Calculations on trigonal WMoS₃Se (P3m1, trigonal) with r2SCAN+D3(BJ)-ATM yield a calculated min. direct gap of 1.645 eV.

With rSCAN, we obtain for rhombohedral SrAl₂B₂Se₇ (R32, rhombohedral) a calculated min. direct gap of 2.285 eV.

Calculations on zinc-blende SiGe (F-43m, cubic) with HSEsol yield a calculated min. direct gap of 2.427 eV.

Calculations on α-Si3N4 (P31c) with PBE+D3(BJ) yield a calculated min. direct gap of 4.647 eV. When Si3N4 (P31c) is measured, the optical gap is 5.6 eV (powder, diffuse reflectance edge).

Calculations on a sheet of CdSeMoO6 with HSE06@PBE yield a calculated min. direct gap of 5.070 eV.

Calculations on rhombohedral MgS₂ (R-3m, rhombohedral) with GW (G0W0@PBE) yield a calculated min. direct gap of 2.522 eV.

Calculations on zinc-blende CdTe (F-43m) with LDA yield a calculated min. direct gap of 0.368 eV. Experiment gives CdTe (F-43m) a band gap of 1.45 eV (298 K).

Calculations on monoclinic HfZrO₄ (P2₁/c, monoclinic) with vdW-DF-cx yield a calculated min. direct gap of 3.743 eV.

Calculations on monoclinic Al₈P₃As₅ (Pm, monoclinic) (-2.4% [001] uniaxial strain) with LDA yield a calculated min. direct gap of 1.187 eV.

Calculations on trigonal Cd₂HgSeTe₂ (P3m1, trigonal) (+1.5% isotropic strain within the (0001) plane) with PBEsol0 yield a calculated min. direct gap of 1.002 eV.

With r2SCAN+rVV10, we obtain for CdSnO2 (P4/nmm) (at 0.5 GPa) a calculated min. direct gap of 1.298 eV.

With HSE06@PBE, we obtain for BiSbS3 (Cm) a calculated min. direct gap of 0.807 eV.

With PBEsol, we obtain for monoclinic GeSi₅N₈ (Pm, monoclinic) (under uniaxial strain of +2% in the [010] direction, other dimensions fixed) a calculated min. direct gap of 3.745 eV.

Calculations on hexagonal LiBaBi (P-62m, hexagonal) (+2% [0001] uniaxial strain) with PBE yield a calculated min. direct gap of 0.568 eV.

With optB88-vdW, we obtain for trigonal Ga₂AlP₂As (P3m1, trigonal) a calculated min. direct gap of 1.052 eV.

With HSE06@PBE, we obtain for orthorhombic Na₂PtO₂ (Immm, orthorhombic) (+1.2% isotropic strain within the (001) plane) a calculated min. direct gap of 3.335 eV.

With HSE06+D3(BJ), we obtain for trigonal Zn₂STe (P3m1, trigonal) a calculated min. direct gap of 1.231 eV.

With r2SCAN+rVV10, we obtain for rhombohedral HfSnO₄ (R-3m, rhombohedral) a calculated min. direct gap of 3.389 eV.

With PBE, we obtain for cubic SrCaSn₂O₆ (Fm-3m, cubic) a calculated min. direct gap of 1.585 eV.

Calculations on trigonal GaAlAs₂ (P3m1, trigonal) with HSE06@PBE yield a calculated min. direct gap of 1.541 eV.

With LAK, we obtain for α-CsPbCl₃ a calculated min. direct gap of 2.638 eV.

Calculations on cubic ZnTe (F-43m, cubic) (under biaxial strain of +3% in the (001) plane, other dimensions fixed) with PBE+D3(BJ) yield a calculated min. direct gap of 0.990 eV. Experimentally, unstrained ZnTe (cubic, F-43m) has a band gap of 2.28 eV (300 K, direct).

With LDA, we obtain for monoclinic Al₄PAs₂Sb (Pm, monoclinic) (under uniaxial strain of +2.4% in the [001] direction, other dimensions fixed) a calculated min. direct gap of 0.688 eV.

With PBEsol, we obtain for cubic BaCaTi₂O₆ (Fm-3m, cubic) (at the lattice parameters of BaSrTi₂O₆) a calculated min. direct gap of 1.817 eV.

With PBEsol, we obtain for trigonal WMoS₄ (P-3m1, trigonal) a calculated min. direct gap of 1.531 eV. In experiments on Mo0.5W0.5S2 (alloy, P63/mmc), the smallest direct gap is 1.86 eV (300 K, A exciton transition energy, exciton binding not added).

Calculations on hexagonal Al₂InGaO₆ (P-6m2, hexagonal) with r2SCAN0 yield a calculated min. direct gap of 4.860 eV.

With revPBE, we obtain for cubic Na₈SeS₃ (Pm-3m, cubic) a calculated min. direct gap of 2.490 eV.

With PBEsol, we obtain for tetragonal Cu₆TaVSe₈ (P-4m2, tetragonal) (+1% isotropic strain within the (001) plane) a calculated min. direct gap of 1.056 eV.

With r2SCAN, we obtain for orthorhombic HfGe₃O₈ (Immm, orthorhombic) a calculated min. direct gap of 2.412 eV.

With PBE, we obtain for ZrSiC2 (P3m1) a calculated min. direct gap of 0.933 eV.

Calculations on galena (PbS) (Fm-3m) with GW (G0W0@LDA) yield a calculated min. direct gap of 0.870 eV. Experimentally, it has a smallest direct gap of 0.41 eV (rocksalt, 300 K).

Calculations on orthorhombic MgZr₂O₅ (Cmcm, orthorhombic) (+0.75% isotropic strain within the (001) plane) with HSE06@PBE yield a calculated min. direct gap of 6.508 eV.